formula	symmetry	case	functional	remark	calculated E<sub>g</sub> [eV]	expt.
Zr2Si	I4/mcm	-	r²SCAN+rVV10	-	0.00	band gap 0 eV (tetragonal, metallic, no gap)
Y<sub>2</sub>O<sub>2</sub>BrI	P4mm, tetragonal	under +2.25% shear between [110] and [001]	N12-SX	-	4.55	-
KRbAg<sub>2</sub>O<sub>4</sub>	Amm2, orthorhombic	-	hybrid DFT (HSE06)	-	2.54	-
Nb3Rh	Pm-3n	+1% uniaxial strain along [110], other dimensions held	r²SCAN+SOC	-	0.00	unstrained Nb3Rh (A15, Pm-3n): band gap 0 eV (a metal, no gap)
ScAgHfS<sub>4</sub>	Imma, orthorhombic	same cell size and shape as ScAgTiS<sub>4</sub>	hybrid DFT (HSE06)	-	1.19	-
CaFeOS	P2<sub>1</sub>, monoclinic	(100) plane strained biaxially by -2.4%	HISS	-	4.13	unstrained CaFeOS (polar hexagonal layered, CaZnOS type, P63mc): band gap 1.43 eV (powder, diffuse reflectance UV-visible spectroscopy)
SrAg<sub>2</sub>PbCl<sub>6</sub>	R-3, rhombohedral	-	evGW0@r²SCAN	-	5.44	-
SrAuIn<sub>2</sub>Ge	I4mm, tetragonal	-	hybrid DFT (HSE06)	-	0.00	-
CuAlSnSe<sub>4</sub>	I-4, tetragonal	-	r²SCAN+D3(BJ)	-	0.96	CuAlSnSe4 (tetragonal): band gap 1.9 eV
TaPtGa	F-43m, cubic	-	hybrid DFT (HSE06)	-	1.65	-
Ca<sub>2</sub>LaC<sub>2</sub>	R-3m, rhombohedral	-	HSE12	-	0.00	-
Rb<sub>2</sub>AuH<sub>5</sub>	I4mm, tetragonal	-	hybrid DFT (HSE06)	-	2.58	-
Tl<sub>2</sub>Pb<sub>2</sub>S<sub>3</sub>	C2/m, monoclinic	(001) plane strained biaxially by +1%	hybrid DFT (HSE06)	-	0.80	-
NbMo<sub>2</sub>Se<sub>2</sub>Te<sub>4</sub>	P3m1, trigonal	at a pressure of 4.5 GPa	vdW-DF3-opt1	-	0.00	-
4H-ZnS	P6<sub>3</sub>mc, hexagonal	-	DD-RSH-CAM	-	3.89	band gap 3.85 eV (4H)
In<sub>2</sub>Ga<sub>4</sub>P<sub>3</sub>Sb<sub>3</sub>	P3m1, trigonal	-	SCAN+rVV10	-	0.00	-
Zr<sub>2</sub>As	P4/nmm, tetragonal	-	mBEEF	-	0.00	-
NaLiS	F-43m, cubic	-	PBEsol0	-	4.77	-
ZnGeO<sub>3</sub> ilmenite	-	-	GW (G₀W₀@r²SCAN)	-	4.75	-
Mg<sub>2</sub>Zn<sub>3</sub>S<sub>3</sub>Te<sub>2</sub>	R3m, rhombohedral	same cell size and shape as Cd<sub>2</sub>Zn<sub>3</sub>S<sub>3</sub>Te<sub>2</sub>	DFT (PBEsol)	-	0.21	-
TlCdBiCl<sub>6</sub>	P312, trigonal	-	DD-PBE0	-	5.41	-
PbSnTe<sub>2</sub>	R3m, rhombohedral	-	DFT (r2SCAN)	-	0.58	-
WC-type NbN	-	at a pressure of 5 GPa	hybrid DFT (HSE06)	-	0.00	NbN (phase not stated) at ambient pressure: band gap 0 eV (a metal, no gap)
BaSrMgSb<sub>2</sub>	Cmc2<sub>1</sub>, orthorhombic	-	hybrid DFT (HSE06)	-	1.12	-
NiSiP2	C2	-	PBEsol+DMFT	-	0.00	-
In<sub>2</sub>GaAlP<sub>4</sub>	P3m1, trigonal	at a pressure of 2 GPa	r²SCAN+rVV10	-	1.19	Al0.25Ga0.25In0.5P (alloy, F-43m) at ambient pressure: band gap 2.25 eV (disordered alloy, at direct-indirect crossover composition)
Sc<sub>2</sub>O<sub>2</sub>Se	P-3m1, trigonal	-	HSE03	-	1.86	-
HfSi2GeO8	Cmmm	-	r²SCAN+rVV10	-	3.93	-
Zr<sub>6</sub>Ti<sub>4</sub>MgAg	I4/mmm, tetragonal	-	DFT (r2SCAN)	-	0.00	-
TiNbSe<sub>4</sub>	P2/m, monoclinic	+2% biaxial strain in (001), no Poisson relaxation	GFN1-xTB (tight binding)	doubtful: it relaxed to a cell whose proportions differ from the given one's by over 8%	0.00	-
M'-LuTaO4	P2/c	on the lattice of InTaO4	hybrid DFT (HSE06)	-	5.93	-
La2CoGaSb	P4/mmm	-	HISS	-	0.00	-